LaNiAs (P63/mmc): theory against experiment

Lattice constant a. Calculations give 4.186 Å with GGA-PBE. Experiment gives 4.162 Å (X-ray diffraction).

Lattice constant c. Calculations give 16.34 Å with GGA-PBE. In the lab it is 16.361 Å (X-ray diffraction).